tetragonal AuCa₂Mg (space group P4/mmm, No. 123) (on the lattice of Ca2AuAg) was studied in optPBE-vdW, where its calculated band-gap energy equals 0.00 eV.
Within vdW-DF3-opt1, hexagonal CdNaP (space group P6₃/mmc, No. 194) is found to have a cell volume per atom of 22.1 Å^3/atom.
orthorhombic TiW₃ (space group Immm, No. 71) was studied in r²SCAN+SOC, where its DOS near EF (about ±0.2 eV) equals 0.725 states/eV per atom and its average electron speed at the Fermi level equals 4.164 10⁵ m/s.
tetragonal AlRh₅ (space group P4/mmm, No. 123) was studied in MS1, where its enthalpy of formation equals -0.32 eV/atom.
HfNbCN (space group I41md) was studied in r2SCAN, where its phonon-limited in-plane resistivity ρab at 300 K equals 28.89 uOhm cm, its phonon resistivity ρph parallel to c at T = 300 K equals 157.8 uOhm cm, its electron-phonon coupling parameter equals 1.070 and its electron MFP at 300 K equals 2.737 nm.
Within PBEsol, hexagonal C₂InNb₄Te (space group P-6m2, No. 187) is found to have a stiffness matrix element C33 of 285.7 GPa, a stiffness matrix element C44 of 89.03 GPa, a Poisson's ratio νH in the Hill approximation of 0.281, a polycrystalline longitudinal elastic wave velocity vl of 5.889 km/s, a shear sound speed (polycrystalline) of 3.250 km/s and a Debye temperature from elastic wave velocities of 431.5 K.
Within PBEsol, monoclinic S₅SeZn₆ (space group C2/m, No. 12) is found to have a calculated band-gap energy of 0.00 eV.
orthorhombic Al₂As₅In₃ (space group Imm2, No. 44) (on the lattice of In3Al2P5) was studied in HSE06, where its calculated band-gap energy equals 1.87 eV.
rhombohedral BiFeO₃ (BFO) (space group R-3c, No. 167) was studied in AM05+U, where its highest spin moment of any atom equals 4.413 μ_B. Experiment gives BiFeO3 (rhombohedrally distorted perovskite, R3c) an ordered moment of 4.11 μB (single crystal, for Fe).
Within PBEsol, NaAgSe (space group Cmme) (remark: without LO-TO splitting) is found to have a maximum zone-center phonon frequency (no LO-TO splitting) of 248 1/cm.
Within PBEsol, orthorhombic AgIrW₂ (space group Pmmm, No. 47) is found to have a cell volume per atom of 15.2 Å^3/atom.
Within rVV10, triclinic Br₂H₂I₃In (space group P1, No. 1) (remark: doubtful) is found to have a directional harmonic mean hole mass ⟨1/mh*⟩⁻¹ of 1.877 m0.
Within PBEsol, orthorhombic InLa₂Rh₄Zn₅ (space group Cmmm, No. 65) is found to have a cell volume per atom of 17.7 Å^3/atom.
rhombohedral CsNbO₃ (caesium niobate) (space group R3m, No. 160) was studied in PBEsol, where its total (electronic + ionic) dielectric constant equals 13.4.
monoclinic C₂Zr₃ (space group C2/m, No. 12) (on the lattice of Ti3C2) was studied in PBEsol, where its DOS near EF (about ±0.2 eV) equals 0.482 states/eV per atom.
Within PBEsol, monoclinic Ge₂HfO₈Sn (space group P2/m, No. 10) is found to have an enthalpy of formation of -2.13 eV/atom.
cubic AsKSr (space group F-43m, No. 216) was studied in PBEsol (remark: without LO-TO splitting), where its maximum zone-center phonon frequency (no LO-TO splitting) equals 148 1/cm.
Within PBEsol, tetragonal AgCsPo (space group P4/nmm, No. 129) (remark: doubtful) is found to have a directional harmonic mean hole mass ⟨1/mh*⟩⁻¹ of 0.381 m0.
Within PBEsol, monoclinic Cu₃TaTi₂ (space group P2/m, No. 10) (on the lattice of Ti2TaAl3) is found to have a DOS near EF (about ±0.2 eV) of 1.169 states/eV per atom, an orientationally averaged unscreened plasma frequency of 5.228 eV and a bulk resistivity × MFP, directional mean of 7.333 10⁻¹⁶ Ω m².
monoclinic Al₂GaInP₃Sb (space group Cm, No. 8) was studied in PBEsol, where its enthalpy of formation equals -0.32 eV/atom.
tetragonal Cs₂HRbTe (space group P4/mmm, No. 123) was studied in HSE06, where its cell volume per atom equals 39.9 Å^3/atom.
rhombohedral Cd₅SSe₃Te (space group R3m, No. 160) was studied in HSE06, where its calculated smallest direct gap equals 0.826 eV.
Within r2SCAN, In4SbN3 (space group Pm-3m) is found to have a theoretical density of 7.489 g/cc, a mean nearest-neighbour (NN) spacing of 2.585 Å, a unit-cell parameter a of 5.169 Å and a mean distance between the nitrogen site and the 6 closest atoms of 2.585 Å.
Ta3NbW2Cu2 (space group Pmm2) was studied in PBEsol, where its ρ(300 K) equals 30.6 uOhm cm.